Calculations on MgPdBi in #216 with PBEsol yield a volume of 22.2 Å³/atom.
Experiment gives unstrained Na2Se (Fm-3m) a volume of 26.31 Å³/atom (diffraction). Calculations on antifluorite sodium selenide (+1% biaxial strain in the (111) plane) with r2SCAN yield a volume of 26.2 Å³/atom.
Experiment gives AlN (P63mc) a volume of 10.43 Å³/atom (diffraction). With LDA, we obtain for wurtzite aluminum nitride in #186 a volume of 10.3 Å³/atom.
With PET-MAD-S 1.6 (machine-learned potential), we obtain for NaCdSi in #129 a volume of 23.1 Å³/atom.
Calculations on CsAu2 in #191 with PBE+D3 yield a volume of 33.6 Å³/atom.
Experiment gives unstrained BPO4 (I-4) a volume of 10.38 Å³/atom (diffraction). Calculations on cristobalite-type BPO4 in I-4 (+1% biaxial strain in the (100) plane) with r2SCAN yield a volume of 10.7 Å³/atom.
In the lab, unstrained Mg2Si (Fm-3m) shows a volume of 21.22 Å³/atom (diffraction). With LDA, we obtain for magnesium silicide in #225 (-1.5% biaxial strain in the (001) plane) a volume of 19.9 Å³/atom.
With PET-OMAD-S+D3(BJ) (machine-learned potential), we obtain for SnGeO4 in #119 a volume of 12.0 Å³/atom.
When unstrained TaN (P-6m2) is measured, the volume is 10.78 Å³/atom (diffraction). With PBEsol, we obtain for θ-TaN in P-6m2 (+3% uniaxial strain along [0001]) a volume of 10.8 Å³/atom.
Experiment gives LaH2 (Fm-3m) a volume of 15.17 Å³/atom (diffraction). Calculations on cubic lanthanum dihydride with PBE yield a volume of 15.1 Å³/atom.
With MACE-MPA-0 (machine-learned potential), we obtain for TiVSi2 in #123 a volume of 15.0 Å³/atom.
In the lab, LaTe (Fm-3m) shows a volume of 33.22 Å³/atom (diffraction). Calculations on LaTe in P63/mmc with r2SCAN yield a volume of 35.0 Å³/atom.
In experiments on HfNi2Ga (Fm-3m), the volume is 13.81 Å³/atom (diffraction). Calculations on HfNi2Ga in #225 with PET-OMAD-S (machine-learned potential) yield a volume of 13.5 Å³/atom.
Calculations on trinickel silicide in #221 (-0.8% uniaxial strain along [110]) with PET-OMat-S (machine-learned potential) yield a volume of 10.7 Å³/atom.
As measured, FeAs2 (Pnnm) at ambient pressure has a volume of 15.24 Å³/atom (diffraction). With LAK, we obtain for FeAs2 in Pnnm (at 5 GPa) a volume of 15.1 Å³/atom.
Experiment gives CdS (F-43m) at ambient pressure a volume of 24.81 Å³/atom (diffraction). With PET-MAD-S 1.6+D3(BJ) (machine-learned potential), we obtain for zinc-blende cadmium(II) sulfide in #216 (at 2 GPa) a volume of 24.2 Å³/atom.
In experiments on CsCl (Fm-3m), the volume is 43.24 Å³/atom (diffraction). Calculations on rock-salt cesium chloride in #225 with PBEsol yield a volume of 40.8 Å³/atom.
Experiment gives unstrained SiC (F-43m) a volume of 10.35 Å³/atom (diffraction). With r2SCAN, we obtain for 3C-silicon carbide in #216 (-0.8% uniaxial strain along [110]) a volume of 10.3 Å³/atom.
When AuIn2 (Fm-3m) is measured, the volume is 22.91 Å³/atom (diffraction). With PBE+D3(BJ), we obtain for blue gold (AuIn2) a volume of 23.8 Å³/atom.
As measured, unstrained AuAl2 (Fm-3m) has a volume of 18.00 Å³/atom (diffraction). Calculations on purple plague (AuAl2) (+2% biaxial strain in the (001) plane) with r2SCAN yield a volume of 18.4 Å³/atom.
When unstrained MgS (Fm-3m) is measured, the volume is 17.61 Å³/atom (diffraction). Calculations on rock-salt MgS in Fm-3m (+1% biaxial strain in the (001) plane) with MS2 yield a volume of 17.7 Å³/atom.
In experiments on BaF2 (Fm-3m) at ambient pressure, the volume is 19.86 Å³/atom (diffraction). Calculations on cubic BaF2 in Fm-3m (at 5 GPa) with PET-OMAD-S (machine-learned potential) yield a volume of 18.1 Å³/atom.
With r²SCAN+rVV10, we obtain for Zr2VCN2 in #156 a volume of 11.1 Å³/atom.
Calculations on GaAl2N3 in #139 (+1% uniaxial strain along [100]) with PET-OMat-S (machine-learned potential) yield a volume of 8.9 Å³/atom.